Formula & Symmetry & System & experiment & Method & Remark & Result \\
\hline
PtCu2Al2 & Cm & - & - & r²SCAN & - & average volume per atom 13.3 Å³/atom \\
wurtzite GaAs & P63mc & - & GaAs (F-43m): Young's modulus = 119 GPa (single crystal); GaAs (phase not stated): shear modulus = 46.6 GPa (isotropic average) & r²SCAN & - & G_Hill 46.81 GPa; E_VRH 115.4 GPa; C11 140.1 GPa; C12 45.17 GPa; C13 27.88 GPa \\
tetragonal Ag₂CdZrS₄ & I4̄2m, tetragonal & biaxial ε_∥ = -1%, (100) plane & - & GGA-PBEsol & - & average volume per atom 23.5 Å³/atom \\
PbGe3C2 & P3m1 & at 5 GPa & - & SOGGA & - & computed band gap 0.00 eV \\
monoclinic Cd₄Hg₂Se₄TeS & Cm, monoclinic & - & - & GGA-PBEsol & without LO-TO splitting & highest optical phonon frequency at Γ 254 cm^-1 \\
tetragonal YPbO₂Cl & I4mm, tetragonal & in the unit cell of LaPbO₂Cl & - & HSE & - & mean NN distance 2.480 angstrom; ⟨d_NN⟩ (Y site, 4-fold coordination) 2.235 angstrom \\
ε-TaN & P6̄2m, hexagonal & - & TaN (hexagonal): formation enthalpy = -251 kJ/mol (298 K) & r²SCAN & - & ΔH_f -1.36 eV atom⁻¹ \\
rhombohedral Ca₂Rh₃Li & R3̄m, rhombohedral & - & - & rVV10 & - & average volume per atom 18.3 Å³/atom \\
trigonal Ni₂Ga₂Al & P3̄m1, trigonal & biaxial ε_∥ = -1%, (0001) plane & - & GGA-PBEsol & - & density of states N(E) averaged over approximately E_F ± 0.2 eV 0.261 states/eV per atom; E_strained − E_unstrained 2.695 meV per atom; direction-averaged in-plane stress σ_ip (positive for tension) -3.305 GPa \\
orthorhombic Ag₂TiSTe₂ & Cmc2₁, orthorhombic & - & - & r²SCAN & doubtful: the gap is so narrow that the bands may be inverted & directionally averaged hole effective mass (harmonic mean) 0.563 m0 \\
orthorhombic Pd₅Hg & Cmmm, orthorhombic & in the unit cell of Pd₅Zn & - & GGA-PBEsol & without LO-TO splitting & highest optical phonon frequency at Γ 242 cm^-1 \\
CrAlSe3 & Cmc21 & - & - & LDA & doubtful: it includes the strain energy of another functional's geometry & ΔH_f -0.62 eV atom⁻¹ \\
β-MoNi₄ & - & +3% biaxial strain parallel to (001), zero out-of-plane strain & - & r²SCAN & - & frequency of the lowest Γ-point optical mode (negative values denote imaginary frequencies) 181.8 cm^-1 \\
trigonal Ta₃MoN₂ & P3m1, trigonal & - & - & PET-OMat-S (machine-learned potential) & - & bulk modulus 251 GPa \\
Ta3Ru4Cu & Pmmm & - & - & r²SCAN+SOC & - & average volume per atom 15.0 Å³/atom \\
CsAgPo & P4/nmm & - & - & GGA-PBEsol & without LO-TO splitting & highest optical phonon frequency at Γ 95 cm^-1 \\
orthorhombic ordered Ba₀.₂₅Ca₀.₇₅O & Cmmm, orthorhombic & - & - & HSE06+BSE & - & 589 nm refractive index with excitonic contributions included 2.018 \\
hexagonal ScInSe₂ & P6₃/mmc, hexagonal & biaxial ε_∥ = -1%, (0001) plane & - & r²SCAN & - & frequency of the lowest Γ-point optical mode (negative values denote imaginary frequencies) 35.63 cm^-1 \\
rhombohedral Al₇P₅Sb₂ & R3m, rhombohedral & - & - & HSEsol & - & computed band gap 0.69 eV \\
V2NbFe & Fm-3m & - & - & r²SCAN & without LO-TO splitting & highest optical phonon frequency at Γ 272 cm^-1 \\
B2 CoGa & Pm-3m & +3% biaxial strain in the (111) plane, other dimensions held & - & LDA & without LO-TO splitting & highest optical phonon frequency at Γ 245 cm^-1 \\
hexagonal Nb₄VCN₄ & P6̄m2, hexagonal & - & - & GGA-PBEsol & - & ΔH_f -1.09 eV atom⁻¹ \\
Ni6SnPb & Cmmm & - & - & HSE & - & bulk modulus 171 GPa \\
rhombohedral CuGaC₄PN₃ & R3m, rhombohedral & - & - & GGA-PBEsol & - & G_Hill 3.69 GPa; E_VRH 10.80 GPa; highest Γ-point phonon frequency of the simulation cell 2263 cm^-1; ν_VRH 0.464; longitudinal sound velocity v_l (polycrystalline) 5.288 km s⁻¹; transverse acoustic velocity v_T in polycrystalline form 1.369 km s⁻¹ \\
monoclinic Zn₂HfO₄ & C2/m, monoclinic & biaxial ε_∥ = +0.5%, (010) plane & - & GGA-PBEsol & - & frequency of the lowest Γ-point optical mode (negative values denote imaginary frequencies) 80.64 cm^-1 \\
KNbO3 & P4mm & +2% uniaxial strain along [001] & - & LDA & - & E_strained − E_unstrained 2.526 meV per atom; uniaxial normal stress (compression negative) 3.268 GPa \\
trigonal TlSiS₃ & P3̄1m, trigonal & biaxial ε_∥ = +0.5%, (0001) plane & - & vdW-DF3-opt1 & without LO-TO splitting & highest optical phonon frequency at Γ 512 cm^-1 \\
anatase TiO₂ & - & sheared by +4.5% between the [100] and [001] axes & unstrained TiO2 (anatase, I41/amd): highest zone-centre phonon = 639 cm⁻¹ (powder, Raman) & GGA-PBEsol & without LO-TO splitting & highest optical phonon frequency at Γ 622 cm^-1 \\
trigonal Cd₂HgSe₃ & P3m1, trigonal & - & - & r²SCAN & - & frequency of the lowest Γ-point optical mode (negative values denote imaginary frequencies) 22.21 cm^-1; mean κ_lat (T = 300 K) 1.602 W/m·K; phonon thermal conductivity κ_ph in the plane normal to c at 300 K 1.759 W/m·K; directionally averaged lattice thermal conductivity at 300 K without isotope scattering 1.615 W/m·K \\
tetragonal FeCu₂Al₄ & I4/mmm, tetragonal & - & - & PBEsol+SOC & - & density of states N(E) averaged over approximately E_F ± 0.2 eV 0.475 states/eV per atom \\
rhombohedral BaSb₂Al₂O₇ & R32, rhombohedral & -1.2% axial strain in the [112̄0] direction & - & r²SCAN & - & E_strained − E_unstrained 0.710 meV per atom; uniaxial normal stress (compression negative) -1.089 GPa \\
orthorhombic Nb₂MnVPt₄ & Cmmm, orthorhombic & - & - & AM05 & - & density of states N(E) averaged over approximately E_F ± 0.2 eV 0.744 states/eV per atom; spin polarization ratio near the Fermi energy 7.40 %; largest local magnetic moment (spin contribution) 2.904 μ_B \\